According to PBEsol, MnCo2Fe3 [P-3m1] (+1.5% biaxial strain in the (0001) plane) has a magnetic moment of 2.11 μ_B/atom.

At the PBE+U level, rhombohedral FeBiO3 [R3c] (-0.75% biaxial strain in the (0001) plane) shows a magnetic moment of 0.00 μ_B/atom. Measurements on FeBiO3 (perovskite) find a saturation moment per atom of 0.01 μB (in a saturating field, 5 K, weak ferromagnetism of canted antiferromagnet, epitaxial film, SQUID magnetometry).

At the r²SCAN level, WTi [P4/mmm] shows a magnetic moment of 0.35 μ_B/atom.

According to vdW-DF2, FeNi3 [P4/mmm] has a magnetic moment of 1.09 μ_B/atom. Experiment gives Fe0.25Ni0.75 (Pm-3m) a saturation moment per atom of 1.22 μB (single crystal, 300 K, atomically ordered, volume magnetization).

According to PBE, Ru2CeSi2 [I4/mmm] (-3% uniaxial strain along [100]) has a magnetic moment of 0.07 μ_B/atom.

According to optB88-vdW, Re2Se3Te [P3m1] has a magnetic moment of 0.03 μ_B/atom.

At the PBE+U level, CrAgRb2F6 [Fm-3m] shows a magnetic moment of 0.30 μ_B/atom.

At the PBE level, L10 PdFe shows a magnetic moment of 1.67 μ_B/atom. In experiments on Fe0.5Pd0.5 (alloy, Fm-3m), the saturation moment per atom is 1.604 μB.

According to r²SCAN, Pd3PtNi8 [C2/m] has a magnetic moment of 0.65 μ_B/atom.

At the PBEsol level, Fe4YLa3O12 [Im-3m] shows a magnetic moment of 0.59 μ_B/atom.

According to PBEsol+U, TiLaO3 [P-3m1] (at 10 GPa) has a magnetic moment of 0.20 μ_B/atom. Measurements on TiLaO3 (phase not stated) at ambient pressure find a saturation moment per atom of 0.0014 μB (4.2 K, weak ferromagnet).

At the WC level, a nanosheet of NiBrI shows a magnetic moment of 0.67 μ_B/atom.